formula, symmetry, case, theory, remark, result, measured
CdZnAsBr, R3m, on the lattice of CdZnAsI, PBE+D3(BJ), without LO-TO splitting, highest Γ-point phonon frequency 248 cm⁻¹, -
hexagonal Ti₄Al₃C₆, P6₃/mmc, -, MACE-MPA-0 (machine-learned potential), -, G_VRH 139.4 GPa; modulus of elasticity (Hill average) 346.9 GPa; C11 435.5 GPa; C12 163.9 GPa; C13 122.3 GPa; C33 365.3 GPa, -
W4S5Se3, P3m1, -, optB88-vdW, doubtful: it includes the strain energy of another functional's geometry, E_f -0.82 eV/atom, -
Ga4As3P, P-43m, -, GGA-PBE, -, cell parameter a 5.688 Å; D_calc 4.824 g/cm^3; nearest-neighbor distance averaged over all atoms 2.440 Å, -
ScOH, Fddd, -, GGA-PBE, -, calculated lowest direct bandgap 2.152 eV, -
orthorhombic Co₃Ni₅B₄, Amm2, -, SCAN, -, total magnetic moment per atom 0.41 μB per atom, -
trigonal WTaSe₄, P-3m1, in the WTaS₄ lattice, DFT-LDA, -, electronic DOS in a window of about ±0.4 eV centered on the Fermi energy 0.366 states/eV per atom, -
tetragonal YFe₄B₄, P4₂/n, -, GGA-PBE, -, maximum site-projected spin moment 0.220 μ_B, -
triclinic nickel(II) metavanadate, -, +1% axial strain in the [001] direction, PET-OMat-S (machine-learned potential), -, atomic volume 11.5 Å^3/atom, unstrained NiV2O6 (P-1): volume = 10.88 Å³/atom (diffraction)
CuPt-ordered InGaP₂, R3m, -, HSEsol, -, calculated lowest direct bandgap 1.497 eV, "band gap = 1.85 eV (CuPt-ordered, 298 K, ordered alloy, smallest gap observed)"
zinc-blende MgSe, F-43m, -, DFT-LDA, -, D_calc 3.388 g/cm^3; nearest-neighbor distance averaged over all atoms 2.543 Å; cell parameter a 5.872 Å; Mg-site bond length averaged over the 4 nearest neighbours 2.543 Å, MgSe (phase not stated): density = 4.21 g/cm³
orthorhombic Ti₃MoAl₈, Imm2, -, r²SCAN, -, atomic volume 15.5 Å^3/atom, -